We ran PBEsol on LiH (Fm-3m) (-1.2% biaxial strain in the (111) plane) and found that its ΔE vs. the undeformed cell is 0.758 meV per atom and its average in-plane stress (tensile positive) is -1.324 GPa.
We ran HSE06@PBE on Sr2Br3I (No. 187) ((10-10) in-plane biaxial strain of +2.25%) and found that its calculated Eg^dir is 3.957 eV.
We ran PBEsol on CaBaSi4 (No. 20) ((010) in-plane biaxial strain of +1.5%) and found that its calculated band gap is 0.00 eV.
We ran LDA on SnH2 (I4/mmm) and found that its DOS near EF (about ±0.2 eV) is 0.230 states/eV per atom and its mean carrier speed at the Fermi energy is 10.35 10⁵ m/s.
We ran PBE+D3 on β-NaS (No. 194) ((11-20) in-plane biaxial strain of -3%) and found that its average electron effective mass is 0.59 m_0.
We ran PET-OMat-S+D3(BJ) (machine-learned potential) on ZnTe (F-43m) (-1% biaxial strain in the (111) plane) and found that its average volume per atom is 27.8 Å³/atom. In the lab, unstrained ZnTe (F-43m) shows a volume of 28.22 Å³/atom (diffraction).
We ran PBE+D3(BJ) on Se (P3121) (+3% biaxial strain in the (0001) plane, other dimensions held) (remark: doubtful) and found that its εs is 19.5. In experiments on unstrained Se (trigonal, P3121), the static permittivity is 8.5.
We ran rVV10 on InBNP (No. 187) and found that its lowest zone-center optical phonon frequency (negative if imaginary) is -143.2 1/cm.
We ran PBE on Nb3TaAs2P2 (No. 8) (+0.8% uniaxial strain parallel to [100]) and found that its lattice constant a is 12.18 angstrom, its b-axis lattice constant is 3.374 angstrom, its unit-cell edge length c is 6.848 angstrom, its mass density is 8.268 g/cm3, its average nearest-neighbor distance is 2.565 angstrom and its shortest Nb–neighbor distance in the first coordination shell is 2.540 angstrom.
When Al4PAs2Sb (No. 25) is calculated with PET-OMAD-S (machine-learned potential), the Hill-averaged shear modulus GH is 34.53 GPa, the Young's modulus (Voigt–Reuss–Hill average) is 88.10 GPa, the isotropic Poisson ratio (VRH) is 0.276, the empirically estimated Vickers hardness is 5.213 GPa, the isotropic aggregate VP is 5.558 km s⁻¹ and the shear sound speed (polycrystalline) is 3.092 km s⁻¹.
When Cs3BiSbBr9 (P3m1) is calculated with PET-OMat-S (machine-learned potential), the average volume per atom is 41.8 Å³/atom.
When ReCrS4 (No. 10) is calculated with PBE, the DOS near EF (about ±0.2 eV) is 0.374 states/eV per atom.